## MgZnBe4N4 [P2/m]
r2SCANh results
calculated band gap E_g: 5.02 eV

## SrTi4V3O12 [C2/m]
r2SCAN+U results
calculated band gap E_g: 0.66 eV

## o′-P2O5
DFT-HSE06 results
calculated band gap E_g: 7.25 eV
experimental value: P2O5 (amorphous): optical gap 8.6 eV (UV absorption edge)

## Heusler Cu2HfAl [Fm-3m]
DFT-r2SCAN results
calculated band gap E_g: 0.00 eV

## CaTe [P63/mmc]
DFT-HSE06 results
calculated band gap E_g: 2.47 eV
experimental value: CaTe (Fm-3m): optical gap 4.1 eV

## LiBiCdGeTe4 [Pmmm]
r2SCAN+rVV10 results
calculated band gap E_g: 0.00 eV

## VPO5 [Pmmn]
TASK results
calculated band gap E_g: 2.16 eV

## Ti3Nb2Sb [P-3]
DFT-r2SCAN results
calculated band gap E_g: 0.00 eV

## TaNb2Se5 [Cmcm]
r2SCAN+rVV10 results
calculated band gap E_g: 0.00 eV

## LiNbO3-type FeInO3
DFT-HSE06 results
calculated band gap E_g: 3.62 eV

## AlTiNS2 [P3m1]
r2SCAN+rVV10 results
calculated band gap E_g: 0.00 eV

## Bi2Ge3Te6 [R3m]
optB86b-vdW results
calculated band gap E_g: 0.00 eV
experimental value: Bi2Ge3Te6 (R-3m): band gap 0.24 eV (0 K)

## BiGaTiS5 [Pna21]
r2SCAN+rVV10 results
calculated band gap E_g: 0.87 eV

## HfSnMoTe6 [Pm]
r2SCAN+rVV10 results
calculated band gap E_g: 0.00 eV

## YCo3Ti2N4 [R-3m]
DFT-r2SCAN results
calculated band gap E_g: 0.00 eV

## ScAgSn [F-43m]
DFT-r2SCAN results
calculated band gap E_g: 0.00 eV